First-principles data

α-MnTe (P63/mmc); GGA-PBE (remark: not the ground state; doubtful); c-axis lattice parameter: 5.917 Å; vs experiment: a = 4.12, c = 6.69 Å (NiAs type)
CuAu-ordered InGaSb2 (P-4m2); PET-MAD-S 1.6 (machine-learned potential); V/N: 31.9 Å³/atom
ordered MnTe0.75Se0.25 (R-3m), +1.5% uniaxial strain parallel to [0001]; GGA-PBEsol; average Poisson strain: -0.483 %
MnFe4 intermetallic (I4/mmm); GGA-PBE (remark: doubtful); net spin moment: 1.34 μB/atom
In4Te2SeS (P3m1), +4.5% biaxial strain in the (0001) plane; PBE+D3(BJ); a: 4.334 Å; c-axis lattice parameter: 16.33 Å; calculated density: 5.162 g/cm³; mean nearest-neighbour distance: 2.760 Å; shortest S nearest-neighbour distance: 2.650 Å; longest center-to-vertex distance in the S coordination polyhedron: 2.650 Å
MgZn3S4 (P3m1), +3% biaxial strain in the (0001) plane, other dimensions held; MACE-MPA-0+D3(BJ) (machine-learned potential) (remark: without LO-TO splitting); highest phonon wavenumber at q = 0 (without LO–TO splitting): 339 cm^-1
Ti2CO2 (I-4m2); GGA-PBEsol; V/N: 12.6 Å³/atom
Be (P63/mmc); GGA-PBEsol; electronic DOS in a window of about ±0.2 eV centered on the Fermi energy: 0.059 states/eV per atom; Hill-averaged shear modulus GH: 158.4 GPa; polycrystalline Young's modulus (Hill): 333.6 GPa; elastic modulus C11: 317.8 GPa; elastic modulus C12: 31.42 GPa; elastic modulus C13: 10.42 GPa; vs experiment: shear modulus 144.8 GPa, Young's modulus 290 GPa (293 K), C11 292.3 GPa (hcp, single crystal), C12 26.8 GPa (single crystal, 300 K), C13 14 GPa (single crystal, 298 K, adiabatic)
Mn2Ta2O7 (Fd-3m), +0.8% biaxial strain in the (001) plane; GGA-PBE (remark: not the ground state); calculated density: 6.935 g/cm³; mean nearest-neighbour distance: 2.051 Å; shortest Mn nearest-neighbour distance: 2.247 Å; longest center-to-vertex distance in the Mn coordination polyhedron: 2.247 Å; strain perpendicular to the (001) plane: -0.535 %
AlB3P4 (Pmm2); DFT-LDA (remark: doubtful: it includes the strain energy of another functional's geometry); E_f: 0.13 eV atom⁻¹
C15 ZrV2 (Fd-3m); GGA-PBE; electronic DOS in a window of about ±0.2 eV centered on the Fermi energy: 2.105 states/eV per atom
MgSiAs2 (I-42d), with the lattice vectors of MgSiP2; rev-vdW-DF2; theoretical lowest direct bandgap: 0.949 eV; vs experiment: unstrained MgSiAs2 (I-42d): optical gap 1.83 eV (at an unstated temperature)
ordered Na0.5Li0.5S (P63/mmc); HSE06@PBE; theoretical Eg: 1.97 eV
RuRh intermetallic (R-3m), biaxially strained by -2.25% in the (11-20) plane; r2SCAN meta-GGA (remark: doubtful: the average over energy may be far from the value at the Fermi level itself, and can even change the other way); electronic DOS in a window of about ±0.2 eV centered on the Fermi energy: 0.970 states/eV per atom
barium zirconium titanium oxide (Ba3ZrTi2O9) (Pmm2), +2% uniaxial strain parallel to [001]; SCAN; electron effective mass m*: 0.80 mₑ
SnSiO4 (Cmmm), -1% uniaxial strain along [100]; GGA-PBE; a: 6.265 Å; lattice parameter b: 6.501 Å; c-axis lattice parameter: 2.994 Å; calculated density: 5.741 g/cm³; mean nearest-neighbour distance: 1.847 Å; shortest Si nearest-neighbour distance: 1.758 Å